[DFT-PBEsol] trigonal InGa2SbBi2 (P3m1, #156), Si at the Ga position (next to 4 Bi), on 1 of 8 sublattice sites: density of states N(E) averaged over approximately E_F ± 0.4 eV = 0.155 states/eV per atom
[DFT-PBEsol] alpha-quartz GeO2 (0001), d_slab = 9.5 Å: conduction band minimum below the vacuum level = 4.7 eV
[DFT-r2SCAN] trigonal Ta2VC3 (P-3m1, #164), neutral vanadium antisite on the Ta site, 24 atoms per supercell, pure elements as reference: formation energy = 0.3 eV
[DFT-r2SCAN] ZrNiAl (P-62m), (10-10) surface, 17.9 Å film: electron work function = 3.7 eV
[HSE06+D3(BJ)] rhombohedral Sb2Se3 (remark: doubtful: the step to a band edge, which was taken from another method's bands, may not hold here): calculated E_gap = 0.0 eV [observed: Sb2Se3 (orthorhombic, Pnma): band gap 1.2 eV]
[LAK] zinc-blende ZnS (110) (F-43m, #216), d_slab = 15.4 Å: conduction band minimum below the vacuum level = 3.2 eV [observed: electron affinity 3.8 eV ((110) face, photoemission ionisation energy minus band gap)]
[DFT-PBE] ZnGeN2 (R3m): Hill-averaged shear modulus G_H = 74.01 GPa, VRH Young's modulus = 189.7 GPa, elastic constant C11 = 259.9 GPa, elastic constant C12 = 107.5 GPa, elastic constant C13 = 69.40 GPa, elastic constant C33 = 288.7 GPa
[PET-MAD-S 1.6 (machine-learned potential)] tetragonal PtBi2 (I4/mmm, #139): enthalpy of formation = -0.1 eV atom⁻¹